Simulation summary

| compound | space group | case | measured | functional | remark | result |
|---|---|---|---|---|---|---|
| Rh2In9 | P21/c, #14 | (001) slab, 4.8 Å thin film | - | PET-OMAD-S (machine-learned potential) | - | surface energy per unit area 0.9 J/m^2 |
| NbCoPb | F-43m, #216 | - | - | SevenNet-0 (machine-learned potential) | - | arithmetic mean of the Voigt and Reuss shear moduli 26.31 GPa; E_VRH 74.48 GPa; c11 224.9 GPa; c12 107.3 GPa; c44 14.31 GPa; Poisson's ratio (Hill) 0.415 |
| Sn3S4Se2 | C2/m, #12 | 2D sheet, 2-layer-thick film | - | DFT (LDA) | - | EA 5.5 eV |
| CrMnFeNi5 | Immm | - | - | TM | doubtful | computed band-gap energy 0.0 eV |
| indium(I) bromide (InBr) | Cmcm, #63 | In-site Zn, 1 of 12 replaced | - | DFT (PBEsol) | doubtful | total magnetic moment per cell 0.270 μ_B; largest local magnetic moment (spin contribution) 0.053 μ_B |
| orthorhombic CaGe2O5 | - | Ca-site Na, 1 of 4 replaced | - | DFT (PBEsol) | - | energy of substitution 5.5 eV |
| HfRh2Zn | Fm-3m, #225 | Rh-site Au, 1 of 16 replaced | - | r²SCAN+SOC | - | near-Fermi-level density of states (DOS, window half-width ≈ 0.4 eV) 0.391 states/eV per atom |
| SrCa2Zn2 | P4/mbm, #127 | Zn-site Mg, 1 of 12 replaced | - | DFT (r2SCAN) | - | energy of substitution 0.5 eV |
| Mg3YCu3 | P63/m | (0001) surface, 10.9 Å film | - | DFT (r2SCAN) | - | work function φ 3.7 eV |
| monoclinic fergusonite lutetium niobate | - | Lu-site Pb, 1 of 4 replaced | - | DFT (r2SCAN) | - | energy of substitution 8.3 eV |
| Sc4TeSe3Cl4 | Fmm2 | - | - | HSE06+D3 | - | mass density 3.610 g/cm³; mean NN distance 2.580 Å; lattice constant a 7.553 Å; b-axis length 10.95 Å; c lattice constant 15.26 Å; average distance from Se to its 4 nearest neighbors 2.710 Å |
| LaPt6Ga4 | P-6m2, #187 | - | - | hybrid DFT (HSE06) | - | near-Fermi-level density of states (DOS, window half-width ≈ 0.4 eV) 0.345 states/eV per atom |
| 1T-tantalum(IV) sulfide | P-3m1, #164 | - | - | r²SCAN-L | - | near-Fermi-level density of states (DOS, window half-width ≈ 0.4 eV) 0.473 states/eV per atom |
| dinickel silicide (Ni2Si) | Pmmn, #59 | - | - | DFT (PBEsol) | - | near-Fermi-level density of states (DOS, window half-width ≈ 0.4 eV) 0.464 states/eV per atom |
| BaPdI4O12 | P1, #1 | - | band gap 1.97 eV (UV-vis diffuse reflectance) | DFT (r2SCAN) | - | computed largest Eg near the Fermi energy 2.345 eV; computed gap between the highest occupied and lowest unoccupied levels 2.345 eV |
| PtCu2Al | I-4m2, #119 | (100) slab, 5.6 Å thin film | - | DFT (r2SCAN) | - | mean NN distance 2.559 Å; slab thickness d between the centres of the outermost atoms 3.705 Å; closest atom–atom distance 2.539 Å |
| SrNi2Ge | P63/mmc, #194 | Ni-site Cu, 1 of 16 replaced | - | DFT (r2SCAN) | - | lattice constant a 4.103 Å; c lattice constant 10.48 Å; ⟨d⟩ from the doped site to its 6 NNs 2.455 Å; change in cell volume per atom 0.415 % |
| indium disilicate (In2Si2O7) | C2/m, #12 | In-site W, 1 of 6 replaced | - | hybrid DFT (HSE06) | - | lattice constant a 6.633 Å; b-axis length 8.654 Å; c lattice constant 4.678 Å; ⟨d⟩ from the doped site to its 6 NNs 2.125 Å; change in cell volume per atom -0.543 % |
| ZrTi3Cu2Au6 | I4mm | - | - | PET-OMat-S (machine-learned potential) | - | bulk modulus B0 143 GPa |
| AgGeAsO5 | C2/c, #15 | neutral As-on-Ge antisite, 32 atoms per supercell, pure elements as reference | - | r²SCAN+D3(BJ)-ATM | doubtful: it includes the strain energy of another functional's geometry | defect formation enthalpy ΔHf 2.9 eV |
| Cu7P | Fm-3m, #225 | neutral H in an interstitial position, 32-atom supercell | - | DFT (LDA) | - | near-Fermi-level density of states (DOS, window half-width ≈ 0.4 eV) 0.278 states/eV per atom |
| fct iron platinum | - | Fe-site Ni, 1 of 16 replaced | - | DFT (PBEsol) | - | near-Fermi-level density of states (DOS, window half-width ≈ 0.4 eV) 0.812 states/eV per atom; degree of spin polarisation around EF -31.88 %; total magnetic moment per cell 50.13 μ_B; largest local magnetic moment (spin contribution) 2.976 μ_B |
| SnZnS2 | - | Zn-site In in a sheet, 1 of 8 replaced | - | r²SCAN+D3(BJ)-ATM | - | total magnetic moment per cell 1 μ_B; largest local magnetic moment (spin contribution) 0.134 μ_B |
| Co3RhTe4Br4 | R3m, #160 | - | - | hybrid DFT (HSE06) | doubtful: it includes the strain energy of another functional's geometry | excess enthalpy over a mechanical mixture of R3m CoTeBr and R3m RhTeBr 4.030 meV per atom |